DFT results

When tetragonal Ga₂In₃P₅ in I-4m2, no. 119 is calculated with PET-OMAD-S (machine-learned potential), the atomic volume is 23.2 Å^3/atom.
When tetragonal CuSc₄Zr in P4/mmm, no. 123 is calculated with PBEsol, the electronic density of states near the Fermi level (within about 0.4 eV) is 1.335 states/eV per atom.
We ran SOGGA on C substituting for N (next to 4 Hf and 2 Zr) in Hf2ZrTiN4 in P4/mmm (1 in 16) and found that its electronic density of states near the Fermi level (within about 0.4 eV) is 0.377 states/eV per atom.
When Co substituting for Au (site 2 of 2) in ScAuO3 in Cmmm (1 in 6) is calculated with r2SCAN, the total spin moment per cell is 2 Bohr magnetons and the maximum local spin moment is 1.719 Bohr magnetons.
We ran HISS on a Se-on-S substitution (Se(S)) in monoclinic AgCNS in C2/c, no. 15 (substituted fraction x = 1/8) (remark: doubtful: the cell isn't fully relaxed) and found that its theoretical largest spacing between adjacent energy levels near the Fermi level is 4.022 eV and its theoretical ε(lowest unoccupied) − ε(highest occupied) is 4.022 eV. Measurements on AgCNS (C2/c) find a band gap of 3.4 eV (powder, nanostructure, diffuse reflectance).
When a monoclinic Cd₃Cl₂O₂(001) slab in P2₁/c, no. 14 (thickness t = 8.9 Å) is calculated with HSE06, the theoretical energy gap is 3.09 eV.
When an inverse trirutile O₆V₂W(001) slab (thickness t = 4.3 Å) is calculated with PBEsol, the work function φ is 3.55 eV.
We ran r2SCAN on monoclinic Ni₂S₂SeSn in C2/m, no. 12 and found that its E_form is -0.38 eV/atom.